As measured, AgGaS2 (I-42d) has an electronic permittivity of 5.7 (chalcopyrite). HSE06 predicts that chalcopyrite AgGaS2 [#122] has an electronic permittivity of 5.71.
HSE06 gives mullite-type BiMn2O5 (on the r2SCAN structure) (remark: on the structure from r²SCAN) an electronic permittivity of 6.34.
revPBE+D3 gives double perovskite Ba2MgWO6 [Fm-3m] an electronic permittivity of 4.52.
r2SCAN predicts that CaGa2O4 [Pna21] has an electronic permittivity of 3.29.
HSE06 gives brown phase BaCuNd2O5 (on the r2SCAN+D4 structure) (remark: on the structure from r²SCAN+D4) an electronic permittivity of 4.44.
r2SCAN+D3 gives BaF4Mg [#36] an electronic permittivity of 2.24.
Experiment gives AlSb (F-43m) an electronic permittivity of 10.24 (cubic). r2SCAN with spin-orbit coupling, by independent particles and with the shift to HSE06's gap predicts that AlSb (on the r2SCAN+rVV10 structure) has an electronic permittivity of 9.95.
Experimentally, Si (Fd-3m) has an electronic permittivity of 12. r2SCAN gives Si an electronic permittivity of 11.5.